PbZnSe₂ (R3̄m) by LDA (remark: doubtful: it includes the strain energy of another functional's geometry) → ΔHf -0.39 eV/atom
FeMgO₂ (C2/m) by revPBE (remark: not the ground state) → ΔHf -1.80 eV/atom
MgCd₂S₂Se (P3m1) by MS2 → ΔHf -0.90 eV/atom
ScBN₂ (P4/mmm) by PBE → ΔHf 0.09 eV/atom
B₅AsSb₄ (R3m) by WC → ΔHf 0.31 eV/atom
NbCoAl₂ (I4̄m2) by PBEsol → ΔHf -0.23 eV/atom
Sn₂SbVO₆ (Pmm2) by PBEsol → ΔHf -1.57 eV/atom
HfSnSe₄ (Cmmm) by PBE → ΔHf -0.66 eV/atom
Fe₅Pt₃ (Cmmm) by SevenNet-0 (machine-learned potential) (remark: doubtful: it relaxed to a cell whose proportions differ from the given one's by over 8%) → ΔHf -0.16 eV/atom
LaFeO₃ (Pm3̄m) by PBE (remark: doubtful: it includes the strain energy of another functional's geometry) → ΔHf -2.35 eV/atom [experiment: LaFeO3 (Pnma): formation enthalpy = -1374 kJ/mol (298 K)]
LiMgPdSn-type RuFeCoSi by MACE-MPA-0 (machine-learned potential) → ΔHf -0.32 eV/atom
Mn2Ti4Si2Ge3 (Ibam) by PBE → ΔHf -0.40 eV/atom
MgCdZn₃S₅ (R3m) by PBEsol → ΔHf -0.87 eV/atom
CuPt-ordered Ga₀.₅Al₀.₅As by MACE-MPA-0 (machine-learned potential) → ΔHf -0.42 eV/atom
Rb₄ZrPtBr₁₂ (P3̄m1) by PBEsol → ΔHf -1.45 eV/atom
DyFeSn₂ (Cmcm) by PBE → ΔHf -0.26 eV/atom
Al2SeS (P-6m2) by PET-OMAD-S+D3(BJ) (machine-learned potential) → ΔHf -0.74 eV/atom
TaMoS₄ (P3̄m1) by r2SCAN+D3(BJ) → ΔHf -1.14 eV/atom
Ti₇NbC₄ (R3m) by rev-vdW-DF2 (remark: doubtful: it includes the strain energy of another functional's geometry) → ΔHf -0.70 eV/atom
SnSiPAs (R3m) by LDA → ΔHf 0.11 eV/atom
MgCd₂ZnS₄ (Cm) by PBEsol → ΔHf -0.85 eV/atom
NaSnP (P4/nmm) by PBEsol → ΔHf -0.08 eV/atom
Ti₃W₃Al₂C₄ (P3m1) by TPSS (remark: doubtful: it includes the strain energy of another functional's geometry) → ΔHf -0.57 eV/atom
Ce₃ZrO₈ (P4/mmm) by PBE → ΔHf -3.38 eV/atom